Benchmark for Ni3TeO6-type Mn2FeWO6

Lattice constant c: calculated: DFT-r2SCAN 13.91 Å | experiment: 13.939 Å (polycrystal, 295 K, synchrotron powder XRD)
Lattice constant a: calculated: DFT-r2SCAN 5.223 Å | experiment: 5.297 Å (polycrystal, 295 K, synchrotron powder XRD)